Cu₂NI in No. 119, (1 0 0) face, 5.3 Å thick
functional: DFT-LDA
average DOS within approximately ±0.2 eV of the Fermi level: 0.585 states/eV per atom

Ge₂PBr in No. 31
functional: DFT-LDA
B0: 33 GPa

Ca₂Mg₄AsBi₃ in No. 156, In_Mg center (site 3 of 4), 25% In doping
functional: r²SCAN
lattice parameter a: 4.760 Å
lattice parameter c: 14.89 Å
average distance from the dopant site to its 10 nearest neighbors: 3.255 Å
relative change in volume per atom: 3.228 %

Rh₃Te₄ in No. 12, (0 0 1) face, 5.9 Å thick
functional: AM05
remark: doubtful: it includes the strain energy of another functional's geometry
surface energy per unit area: 1.2 J m⁻²

YSc in P-6m2, (11-20) surface, 10.3 Å film
functional: GGA-PBEsol
work function φ: 3.1 eV

Hf2ZrSe6 in C2/m, sheet, 2 layers
functional: PBE+D3(BJ)
mean NN distance: 2.672 Å
thickness excluding van der Waals radii: 9.271 Å
average interlayer distance d: 6.087 Å

In2Ga3AlAs5P in P1
functional: GGA-PBE
conduction-band effective mass: 0.02 m0

Sr₂ZnN₂ in No. 139
functional: GGA-PBEsol
remark: doubtful
average high-frequency dielectric constant: 6.459
directionally averaged long-wavelength refractive index: 2.542

Zr₂AlN MAX phase
functional: revPBE
average DOS within approximately ±0.4 eV of the Fermi level: 0.378 states/eV per atom

CoNiCdGe in No. 99, (1 1 0) face, 6.0 Å thick
functional: DFT-LDA
work function φ: 4.7 eV

ZrGeTe₄ in No. 36, neutral V_Te center (site 1 of 4), pure-element reservoirs, 36-atom supercell
functional: GGA-PBE
defect formation energy: 0.5 eV

PbSnSeTe in No. 160
functional: GGA-PBEsol
calculated band gap Eg: 0.2 eV

Cd₂Zn₃S₃Se₂ in No. 160
functional: DFT-LDA
elastic stiffness constant C13: 48.29 GPa
elastic stiffness constant C33: 128.7 GPa
elastic stiffness constant C44: 20.84 GPa
Hill-averaged Poisson ratio: 0.344
speed of sound (longitudinal, polycrystalline): 4.535 km/s
vt (polycrystal): 2.210 km/s

KMg₂Zn₂AsO₃ in No. 38
functional: MS2
remark: doubtful: it includes the strain energy of another functional's geometry
E_f: -1.3 eV atom⁻¹

D022 NbPd₃ in No. 139, (1 0 0) face, 7.9 Å thick
functional: GGA-PBE
surface energy per unit area: 2.0 J m⁻²

monoclinic HfO2 in P21/c, (010) surface, 7.8 Å film
functional: HSE03
calculated smallest valence-to-conduction band gap at the same k-point: 2.826 eV
lab value: bulk HfO2 (monoclinic, P21/c): smallest direct gap 5.61 eV (powder, 300 K, diffuse reflectance)

CaMgSi, thin (010)-oriented layer, ~9 Å thick, outermost Mg replaced by Pb
functional: GGA-PBE
work function φ: 3.5 eV

Hg₂Zn₂S₃Se in No. 156, Sb_S center (next to 1 Hg and 3 Zn), site fraction 1/12
functional: GGA-PBEsol
lattice parameter a: 4.011 Å
lattice parameter c: 13.46 Å
average distance from the dopant site to its 4 nearest neighbors: 2.573 Å
relative change in volume per atom: 1.806 %

Si-XII, (101̄0) face, film thickness: 3.4 Å, termination: H
functional: GGA-PBE
IP: 5.4 eV

Na₂MgSiO₄ in No. 7
functional: revPBE+D3
remark: doubtful: it includes the strain energy of another functional's geometry
E_f: -2.5 eV atom⁻¹

K2PtCl6-type Rb₂WCl₆, (1 1 1) face, 22.7 Å thick
functional: GGA-PBEsol
average DOS within approximately ±0.2 eV of the Fermi level: 1.181 states/eV per atom

YLuO₃ in No. 155, neutral V_Y center, pure-element reservoirs, 30-atom supercell
functional: revTPSS
remark: doubtful: it includes the strain energy of another functional's geometry
defect formation energy: 12.9 eV

Zn₃S₂Se in No. 44
functional: GGA-PBEsol
lattice parameter a: 3.851 Å
unit-cell edge length b: 11.55 Å
lattice parameter c: 5.442 Å
calculated density: 4.652 g/cm3
mean NN distance: 2.336 Å
shortest interatomic contact: 2.320 Å

Na₈SnGeO₆ in No. 1
functional: r²SCAN
remark: doubtful: it includes the strain energy of another functional's geometry
E_f: -1.6 eV atom⁻¹

In₂AlSb₃ in No. 119
functional: r2SCAN+D3(BJ)
calculated largest energy gap near the Fermi level: 0.602 eV
calculated occupied-unoccupied gap: 0.602 eV

SnGeS₂ in No. 11, 2D form, 2-layer
functional: DFT-LDA
EA: 4.2 eV

RuCuAl₄ in No. 123, neutral Cu_Al center, pure-element reservoirs, 24-atom supercell
functional: PET-OMAD-S (machine-learned potential)
defect formation energy: 0.4 eV

Pt₂GeSi in No. 51, (1 0 0) face, 5.0 Å thick
functional: RPBE
remark: doubtful: it includes the strain energy of another functional's geometry
surface energy per unit area: 0.4 J m⁻²

NiCuAl₅ in No. 160
functional: r2SCAN+rVV10
average DOS within approximately ±0.4 eV of the Fermi level: 0.362 states/eV per atom

GeSi₂O₆ in No. 5, In_Ge center, site fraction 1/4
functional: GGA-PBE
lattice parameter a: 9.066 Å
unit-cell edge length b: 4.987 Å
lattice parameter c: 5.632 Å
average distance from the dopant site to its 4 nearest neighbors: 2.029 Å
relative change in volume per atom: 3.760 %

brookite (TiO₂)
functional: GGA-PBEsol
remark: doubtful: it includes the strain energy of another functional's geometry
E_f: -3.1 eV atom⁻¹
lab value: formation enthalpy -941.8 kJ/mol, or -3.254 eV/atom (brookite, 298 K)

Nb₅VSn₂ in No. 115
functional: PET-MAD-S 1.6 (machine-learned potential)
E_f: -0.2 eV atom⁻¹